crystal	space group	system	theory	remark	intrinsic resistivity at 300 K [micro-ohm cm]	observed
Zr₂CS MAX phase	-	-1.5% biaxial strain in the (10-10) plane	DFT (PBEsol)	-	14.0	unstrained Zr2CS (211 MAX phase, hexagonal, P63/mmc): resistivity = 176 μΩ cm (ceramic, 99.2% dense, 293.15 K, four-probe)
ZnCd₃Sc₂Mg₂	P4̄m2, tetragonal	-	DFT (PBEsol)	-	12.3	-
AuTi₄SiN₂	P6̄m2, hexagonal	-	DFT (PBEsol)	-	30.6	-
RuTi₂	P4/mmm, tetragonal	-	DFT (r2SCAN)	-	45.7	-
InZr₂C	R3m, rhombohedral	-	DFT (r2SCAN)	-	15.4	-
NiScSi	P6̄2m, hexagonal	-	DFT (r2SCAN)	-	25.9	-
SnCuAu₄	Cmmm, orthorhombic	-	DFT (PBEsol)	doubtful	11.2	-
SnV₄B₂Se	P6̄m2, hexagonal	on the lattice of V4SnC2Se	DFT (r2SCAN)	-	28.9	-
AuPt₂	P3̄m1, trigonal	-	DFT (PBEsol)	-	8.8	-
Mo₂ZrTaP₄	Pmm2, orthorhombic	-	DFT (r2SCAN)	-	37.8	-
AgBa₂	I4/mmm, tetragonal	-	DFT (PBEsol)	-	38.9	-
Ta₃C₂	R3̄m, rhombohedral	-	DFT (PBEsol)	-	13.3	-
Ir₂Ru₄WTa	C2/m, monoclinic	-	DFT (r2SCAN)	-	11.7	-
GaCuPtIr	F4̄3m, cubic	-	DFT (r2SCAN)	-	5.0	-
CuSr	Cmcm, orthorhombic	-	DFT (PBEsol)	-	12.3	-
MoWZrN₂	Cc, monoclinic	-	DFT (PBEsol)	-	53.5	-
Al₄AgSi	R3̄m, rhombohedral	-	DFT (PBEsol)	-	16.0	-
TaNbCSn	P3̄m1, trigonal	-	DFT (r2SCAN)	-	17.2	-
CuAu₂Ta	P4mm, tetragonal	-	DFT (PBEsol)	-	16.3	-
PtNb₂Hf	P4₂/mmc, tetragonal	-	DFT (r2SCAN)	-	43.4	-
Ti₅Zn	P6̄m2, hexagonal	on the lattice of MgTi5	DFT (PBEsol)	-	71.8	-
BaLaTe2	R-3m	-	DFT (PBEsol)	-	28.6	-
Zn₂Ru₂CaB	P4/mmm, tetragonal	-	DFT (r2SCAN)	-	52.8	-
WAl2	Cmcm	-	DFT (PBEsol)	-	33.8	-